| compound | symmetry | system | functional | remark | result | experiment |
|---|---|---|---|---|---|---|
| MnFePt6 | P4/mmm | - | PET-OMat-S (machine-learned potential) | - | atomic volume 15.0 Å³ per atom | - |
| Fe4ZnB4Si | Cmmm | spins alternating (001) planes | PW91 | doubtful: it includes the strain energy of another functional's geometry | E − E_FM (reference started ferromagnetic) 39.84 meV per Fe atom | - |
| WTe2 | - | sheet, +1.6% uniaxial strain in its plane, at right angles to a shortest lattice vector | Stillinger-Weber (force field) | - | strain energy per atom 2.426 meV/atom; σ_2D (uniaxial, tensile positive) 1.312 N/m | - |
| BeSm₃CrS₇ | P6₃, #173 | - | PBE | - | atomic volume 20.8 Å³ per atom | - |
| Sb₂SeTe₂ | - | 2D slab | PBEsol | - | length of lattice vector a 4.157 Å; nearest-neighbor distance averaged over all atoms 2.936 Å; thickness between the outermost atoms 7.225 Å; smallest first-neighbour distance of selenium 2.803 Å; d_max from Se to its first coordination shell 2.803 Å | - |
| W4Se7Te | P3m1 | +3% biaxial strain in the (0001) plane, other dimensions held | PBE+D3(BJ) | - | calculated band gap E_g 0.42 eV | - |
| beta-HgS | F-43m | on the lattice of CdS | LDA | - | longitudinal acoustic velocity (polycrystalline average) 3.459 km s⁻¹; polycrystalline transverse sound velocity 1.302 km s⁻¹; θ_D from elastic constants 152.3 K | unstrained HgS (cinnabar, P3121): longitudinal speed of sound = 2.4 km/s, transverse speed of sound = 1.27 km/s; unstrained HgS (phase not stated): Debye temperature = 152 K (calorimetric, extrapolated to 0 K) |
| Ga₅PAs₃Sb | R3m, #160 | - | PBE+D3 | doubtful: it includes the strain energy of another functional's geometry | formation energy from the elements -0.31 eV/atom | - |
| PdPtGeSi | Pm | +1% biaxial strain in the (001) plane | PBE | - | near-Fermi-level density of states (DOS, window half-width ≈ 0.2 eV) 0.258 states/eV per atom; strain energy per atom 1.899 meV/atom; average in-plane stress (tensile positive) 1.897 GPa | - |
| Mg₂ZnO₃ | P6̄m2, #187 | +1% isotropic strain within the (0001) plane | PBE | - | calculated band gap E_g 1.77 eV | - |
| LiAsSe₂ | C2/m, #12 | initialized in the P1̄ phase | PBEsol | - | isotropic shear modulus μ (Hill approximation) 19.22 GPa; Young's modulus (Voigt–Reuss–Hill average) 47.71 GPa; total energy with respect to the C2/m structure 0.00 meV/atom; Poisson's ratio ν_H in the Hill approximation 0.241; longitudinal acoustic velocity (polycrystalline average) 3.411 km s⁻¹; polycrystalline transverse sound velocity 1.991 km s⁻¹ | - |
| MoSeTe | - | 2D slab | LAK | - | calculated E_g^dir 1.419 eV | - |
| Cd₂InN | Cmcm, #63 | - | PBE | - | near-Fermi-level density of states (DOS, window half-width ≈ 0.2 eV) 0.261 states/eV per atom | - |
| GaAlN2 | Pmn21 | - | MACE-MPA-0+D3(BJ) (machine-learned potential) | - | θ_D from elastic constants 710.3 K | - |
| zinc silicon nitride | R3m, #160 | - | PET-OMat-S (machine-learned potential) | - | formation energy from the elements -0.53 eV/atom | - |
| Mg2SSe | R-3m | - | LDA | - | electron band mass 0.31 m_0 | - |
| PbZnTe₂ | - | 2D slab, -0.5% in-plane biaxial strain | AM05 | without LO-TO splitting | highest phonon wavenumber at q = 0 (without LO–TO splitting) 208 cm-1 | - |
| HAlO₂ | Pmn2₁, #31 | - | PBE+D3 | - | calculated band gap E_g 5.96 eV | - |
| CoSi2 | Cmce | on the lattice of CoGe2 | PBEsol | - | nearest-neighbor distance averaged over all atoms 2.436 Å; avg. 1NN shell distance (Si site) 2.640 Å | - |
| antiperovskite Cr3GaN | Pm-3m | - | PBE | - | near-Fermi-level density of states (DOS, window half-width ≈ 0.2 eV) 1.031 states/eV per atom | - |
| ordered Ga₀.₇₅Al₀.₂₅P | Cm, #8 | +2% isotropic strain within the (010) plane | PBEsol | - | atomic volume 20.8 Å³ per atom | - |
| Ag2Te | I4/mmm | - | PBEsol | - | mass per unit volume 8.019 g/cc; nearest-neighbor distance averaged over all atoms 2.853 Å; length of lattice vector a 4.804 Å; lattice constant c 6.162 Å; min. NN distance for Ag 2.853 Å | Ag2Te (hessite, monoclinic, P21/c): density = 8.4 g/cm³ (specific gravity of mineral) |
| double perovskite Ba₂CoWO₆ | - | - | WC | - | near-Fermi-level density of states (DOS, window half-width ≈ 0.2 eV) 0.468 states/eV per atom; DOS spin polarization near E_F -99.93 %; maximum site-projected spin moment 2.614 μB | ordered moment = 2 μB (cubic double perovskite, rock-salt ordered, powder, for Co, 2 K, neutron diffraction) |
| Ni₃Cu₅ | Cm, #8 | +2.25% (001) biaxial strain, out-of-plane dimension fixed | PBEsol | - | nearest-neighbor distance averaged over all atoms 2.476 Å; smallest first-neighbour distance of copper 2.480 Å; d_max from Cu to its first coordination shell 2.573 Å | - |
| ordered Sc₀.₅Ga₀.₅N | R3̄m, #166 | - | AM05 | - | calculated band gap E_g 1.37 eV | - |
| tungsten disulphide | - | 2D slab, +2% in-plane biaxial strain | PBEsol | without LO-TO splitting | highest phonon wavenumber at q = 0 (without LO–TO splitting) 430 cm-1 | - |
| HfPtS₂Se₂ | P3m1, #156 | - | rev-vdW-DF2 | - | atomic volume 21.8 Å³ per atom | - |
| hcp copper | P6₃/mmc, #194 | - | MEAM (force field) | - | atomic volume 11.8 Å³ per atom | Cu (Fm-3m): volume = 11.50 Å³/atom (diffraction) |
| W₂Ag | Fmmm, #69 | [100] axis strained uniaxially by +1.5% | EAM (force field) | - | strain energy per atom 2.913 meV/atom; σ (uniaxial, tension positive) 3.698 GPa | - |
| InAlNSb | R3m, #160 | at 4 GPa | LDA | doubtful | average Fermi velocity 5.251 10⁵ m/s | - |
| SrSc₂ZrO₆ | P2₁/c, #14 | - | MACE-MPA-0 (machine-learned potential) | without LO-TO splitting | highest phonon wavenumber at q = 0 (without LO–TO splitting) 796 cm-1 | - |
| h-BN | P63/mmc | +1.6% uniaxial strain along [1-100] | rev-vdW-DF2 | doubtful | hole effective mass m_h* harmonically averaged over directions 0.975 m_0 | - |